Compound, Space group, System, Method, Remark, Result, experiment
trigonal Ru3Si2, P-3m1, -, MS-PBEl, -, volume 13.8 Å3/atom, -
monoclinic Al3Ga2Sb2As3, Cm, -0.5% biaxial strain parallel to (001), PET-OMAD-S (machine-learned potential), -, lowest zone-centre optic mode frequency (negative when imaginary) 51.89 1/cm, -
PtRhIn2, P4/mmm, -, optB86b-vdW, -, D(E) averaged from about 0.2 eV below to about 0.2 eV above EF 0.437 states/eV per atom, -
Pt4AlGa3Ge4, P-43m, +1% uniaxial strain along [001], DFT-r2SCAN, without LO-TO splitting, highest Γ-point phonon frequency 275 1/cm, -
MgNi2AuN, P4/mmm, -, PET-OMat-S (machine-learned potential), -, second-order elastic constant C44 37.61 GPa; Poisson's ratio (Voigt–Reuss–Hill average) 0.341; aggregate compressional wave velocity VP 4.775 km/s; transverse elastic wave velocity in the polycrystal 2.346 km/s; Debye temperature (elastic) 339.6 K, -
rhombohedral Cd3Zn4Se7, R3, -, DFT-HSE06, -, calculated lowest direct bandgap 1.901 eV, -
WNb3SSe7, P3m1, -, r2SCAN+D3(BJ), -, volume 21.5 Å3/atom, -
monoclinic MoNiSi2, Cm, -, DFT-PBEsol, without LO-TO splitting, highest Γ-point phonon frequency 442 1/cm, -
tetragonal Mg5HgO6, P4/mmm, -, DFT-PBEsol, without LO-TO splitting, highest Γ-point phonon frequency 647 1/cm, -
rock-salt TiN, Fm-3m, -1% biaxial strain in the (111) plane, GFN1-xTB (tight binding), -, volume 9.1 Å3/atom, unstrained TiN (Fm-3m): volume = 9.49 Å³/atom (diffraction)
monoclinic SrZrP2O8, C2/m, -, MACE-MPA-0+D3(BJ) (machine-learned potential), -, compression modulus 59 GPa, -
orthorhombic Ir6Zn3ZrAl2, Immm, -, DFT-r2SCAN, -, lattice constant a 4.319 angstrom; cell length b 6.111 angstrom; c-axis length 12.89 angstrom; density 14.60 g/cm³; mean nearest-neighbour (NN) spacing 2.599 angstrom; smallest first-neighbour distance of zirconium 2.711 angstrom, -
tetragonal SrAuPtSi2, I-4m2, -, DFT-PBEsol, -, in-plane ρ0 × λ (⊥ c) 12.70 10⁻¹⁶ Ω m²; ρ × λ parallel to the c axis 12.62 10⁻¹⁶ Ω m²; Poisson's ratio (Voigt–Reuss–Hill average) 0.313; aggregate compressional wave velocity VP 4.217 km/s; transverse elastic wave velocity in the polycrystal 2.200 km/s; Debye temperature (elastic) 276.0 K, -
orthorhombic Al4S4TeSe, Imm2, -, DFT (LDA), -, volume 23.6 Å3/atom, -
orthorhombic Ga3In2As4Sb, Imm2, -, PET-OMat-S (machine-learned potential), -, GH 28.58 GPa; E_Hill 72.13 GPa; Poisson's ratio (Voigt–Reuss–Hill average) 0.262; HV (empirical estimate) 4.316 GPa; aggregate compressional wave velocity VP 4.117 km/s; transverse elastic wave velocity in the polycrystal 2.338 km/s, -
kesterite Ag2ZnSiS4, -, -0.8% strain applied along the [110] axis, DFT-HSE06, without LO-TO splitting, highest Γ-point phonon frequency 504 1/cm, -
orthorhombic Hf4CN3, Cmmm, -, PET-OMAD-S (machine-learned potential), without LO-TO splitting, highest Γ-point phonon frequency 646 1/cm, -
orthorhombic BaCuSn, Imm2, constrained to the BaAgSn lattice, DFT-PBEsol, -, calculated bandgap energy 0.00 eV, -
monoclinic Sn3PbGe8, Cm, -, DFT-PBEsol, -, compression modulus 53 GPa, -
AuCuGa2O4, P-6m2, at 4 GPa, DFT-HSE06, -, calculated lowest direct bandgap 2.845 eV, -
cubic Mg2Si, Fm-3m, -2% biaxial strain parallel to (111), PBEsol+D3(BJ), -, volume 20.1 Å3/atom, unstrained Mg2Si (Fm-3m): volume = 21.34 Å³/atom (diffraction)
tetragonal CaCuO2, P4/mmm, -, DFT-r2SCAN, -, volume 11.6 Å3/atom, -
monoclinic BaHBrCl, Pm, -, r2SCAN+D4, doubtful, electron effective mass 0.61 mₑ, -
rhombohedral Cd4SnSSe4, R3m, -, PET-MAD-S 1.6 (machine-learned potential), -, GH 28.50 GPa; E_Hill 74.23 GPa; second-order elastic constant C11 99.31 GPa; second-order elastic constant C12 43.62 GPa; second-order elastic constant C13 45.23 GPa; second-order elastic constant C33 96.66 GPa, -
orthorhombic Ca2SnS4, Pbam, -, DFT-PBEsol, -, volume 22.2 Å3/atom, -
tetragonal TaNbRu4Pt2, I4/mmm, -, SevenNet-0 (machine-learned potential), -, formation energy -0.41 eV atom⁻¹, -
monoclinic Mg2CdZnSe2S2, Cm, -, r2SCAN+D3(BJ)-ATM, doubtful: it includes the strain energy of another functional's geometry, Mg2CdZnSe4–Mg2CdZnS4 mixing energy (Cm endmembers as reference) 4.748 meV atom⁻¹, -
trigonal CdZn7S5Se3, P3m1, -, DSH, -, calculated bandgap energy 2.32 eV, -
K2N3Br, P4/mbm, -, PET-OMat-S (machine-learned potential), -, lowest zone-centre optic mode frequency (negative when imaginary) 31.31 1/cm, -
LiO4Cl, I-42m, -, DFT (LDA), -, second-order elastic constant C33 33.50 GPa; second-order elastic constant C44 25.07 GPa; Poisson's ratio (Voigt–Reuss–Hill average) 0.267; aggregate compressional wave velocity VP 4.810 km/s; transverse elastic wave velocity in the polycrystal 2.711 km/s; Debye temperature (elastic) 408.3 K, -
full-Heusler TiFe2Ge, -, -, MACE-MPA-0 (machine-learned potential), without LO-TO splitting, highest Γ-point phonon frequency 270 1/cm, -
trigonal Cu2GaAl2, P-3m1, -, optB88-vdW, -, calculated bandgap energy 0.00 eV, -